Calculated properties

| Formula | Symmetry | System | Functional | Remark | Result | lab value |
|---|---|---|---|---|---|---|
| Sr4SbAsBr2 | I-4m2 | - | SOGGA | - | average electron effective mass 0.35 m_0 | - |
| orthorhombic La3Bi2Te (lanthanum bismuth telluride) | Immm, #71 | Te(i)⁰ center, simulation box of 30 atoms | r²SCAN | - | density of electronic states g(E) within roughly 0.4 eV on either side of the Fermi level 0.331 states/eV per atom | - |
| fergusonite LuNbO4 | C2/c | Sc substituting for Lu, 1 in 4 | vdW-DF | - | calculated largest Eg near the Fermi energy 3.472 eV; calculated HOMO-LUMO gap 3.472 eV | - |
| HfTaNb2S8 | C2/m | sheet, 1 layer | HSE06+D3(BJ) | - | workfunction 5.6 eV | - |
| BeLa3LuS7 | P63 | - | LAK | - | calculated largest Eg near the Fermi energy 2.033 eV; calculated HOMO-LUMO gap 2.033 eV | - |
| Ga6SbAs5 | P31m | neutral Cu interstitial, 36-atom cell, from the pure elements | SevenNet-0 (machine-learned potential) | - | E_f 0.9 eV | - |
| monoclinic MgSn5Te6 (magnesium tin telluride) | C2/m, #12 | (010) surface, 19.8 Å thick film | HSE06 | - | E_vac − E_VBM 4.7 eV | - |
| tetragonal YNbO4(001) surface | I41/a, #88 | 5.4 Å thick film | HSE12 | - | calculated minimum direct energy gap 6.423 eV | bulk YNbO4 (monoclinic fergusonite, C2/c): band gap = 4.55 eV (powder, UV-vis diffuse reflectance) |
| tetragonal Ga2S2Se | I41md, #109 | - | PBEsol | - | bulk elastic modulus 28 GPa | - |
| trigonal Ta-Mo-Co compound Ta2MoCo9(0001) surface | P-3m1, #164 | 6.2 Å thick film | r²SCAN | - | surface formation energy 2.6 J m⁻² | - |
| hexagonal Ti4GaC2Se | P-6m2, #187 | - | PET-MAD-S 1.6 (machine-learned potential) | - | wavenumber of the lowest-lying optical phonon at the Brillouin zone centre (negative if imaginary) 99.08 cm^-1 | - |
| hexagonal Li2Ba2SbBi | P-6m2, #187 | - | r²SCAN | - | formation energy -1.1 eV/atom | - |
| rhombohedral LaCuS2 (lanthanum copper sulfide) | R-3m, #166 | - | GW (G₀W₀@r2SCAN) | - | calculated electronic band gap 3.2 eV | - |
| rhombohedral Fe-Al compound Fe8Al3(10-11) surface | R-3m, #166 | 6.9 Å thick film | r²SCAN | - | density of electronic states g(E) within roughly 0.2 eV on either side of the Fermi level 0.606 states/eV per atom; spin polarization ratio near the Fermi energy -39.05 %; largest local spin magnetic moment μ_spin 2.869 μB | - |
| Mg2MnAu9 | P4/mmm | - | r²SCAN | doubtful | density of electronic states g(E) within roughly 0.4 eV on either side of the Fermi level 0.289 states/eV per atom | - |
| monoclinic AgCd2GaSe4 (silver cadmium gallium selenide) | Cm, #8 | (010) surface, 6.3 Å thick film | HSE03 | - | calculated minimum direct energy gap 2.041 eV | bulk AgCd2GaSe4 (Pmn21): band gap = 1.7 eV (293 K, optical absorption edge) |
| tetragonal Ba3Fe2O5Te | P4/mmm, #123 | - | r²SCAN | not the ground state | density of electronic states g(E) within roughly 0.4 eV on either side of the Fermi level 0.318 states/eV per atom; spin polarization ratio near the Fermi energy -55.63 %; largest local spin magnetic moment μ_spin 3.853 μB | - |
| orthorhombic Ba-Sr-Mg compound Ba3Sr3Mg2(100) surface | Immm, #71 | 8.9 Å thick film | PET-OMAD-S (machine-learned potential) | - | surface formation energy 0.3 J m⁻² | - |
| CaCo2P2 | P4/nmm | (100) surface, 11.5 Å film | HISS | - | density of electronic states g(E) within roughly 0.2 eV on either side of the Fermi level 0.261 states/eV per atom | - |
| hexagonal Ca-Rh-Al compound Ca2RhAl3(10-10) surface | P63/mmc, #194 | 14.4 Å thick film | r²SCAN | - | workfunction 2.9 eV | - |
| Rb2Cu2TiS4 | P42/mcm | Zr substituting for Ti, 1 in 4 | GW (G₀W₀@r2SCAN) | - | calculated largest Eg near the Fermi energy 2.967 eV; calculated HOMO-LUMO gap 2.967 eV | undoped Rb2Cu2TiS4 (P42/mcm): band gap = 2.19 eV (optical absorption) |
| orthorhombic Hf2PdSi2 (hafnium palladium silicide) | Immm, #71 | As(Si) center, 1 in every 16 substituted | r2SCAN+SOC | - | density of electronic states g(E) within roughly 0.4 eV on either side of the Fermi level 0.478 states/eV per atom | - |
| hexagonal Mg14ZnSi (magnesium zinc silicide) | P-6m2, #187 | V(Mg)⁰ center (next to 10 Mg, 1 Si and 1 Zn), 32 atoms per supercell, pure elements as reference | HSE06 | doubtful: it includes the strain energy of another functional's geometry | E_f 0.6 eV | - |
| tetragonal Ca-Ni-Sn compound CaNi4Sn6(001) surface | I-42m, #121 | 4.7 Å thick film | HSE06 | - | calculated electronic band gap 0.0 eV | - |
| tetragonal V-Ir-Pt compound V5Ir4Pt | P4/mmm, #123 | - | HSE06 | doubtful: it includes the strain energy of another functional's geometry | formation energy -0.6 eV/atom | - |
| trigonal CaY2Te3 (calcium yttrium telluride) | P-3m1, #164 | Se(Te) center (next to 3 Ca and 3 Y), 1 in every 27 substituted | r2SCAN+SOC | - | density of electronic states g(E) within roughly 0.4 eV on either side of the Fermi level 0.384 states/eV per atom | - |
| cubic Cr-Ru-Be-Sn compound Cr4Ru8BeSn3 | Pm-3m, #221 | - | r²SCAN | not the ground state | bulk elastic modulus 204 GPa | - |
| monoclinic BaCu4P2 (barium copper phosphide) | C2/m, #12 | As(P) center, 1 in every 10 substituted | HSE06 | - | density of electronic states g(E) within roughly 0.4 eV on either side of the Fermi level 0.265 states/eV per atom | - |
| monoclinic W-Mo compound W5Mo(110) surface | C2/m, #12 | 12.0 Å thick film | r²SCAN | - | workfunction 4.1 eV | - |
| orthorhombic In8Ge2Sb4SeS | Amm2, #38 | - | AM05 | doubtful: it includes the strain energy of another functional's geometry | mixing energy relative to In4GeSb2Se and In4GeSb2S in the I-42m structure 0.694 meV per atom | - |
| tetragonal Co-Ag-Cu compound Co2AgCu | I4/mmm, #139 | Au(Cu) center, 1 in every 9 substituted | PBEsol+DMFT | - | maximum long-time d-shell magnetic moment in the paramagnetic phase 1.462 μB; maximum instantaneous local moment of a d shell 1.791 μB | - |
| stannite Cu2HgSiTe4 | I-42m, #121 | Zn(Hg) center, 1 in every 5 substituted | r²SCAN | - | ΔE_sub -0.6 eV | - |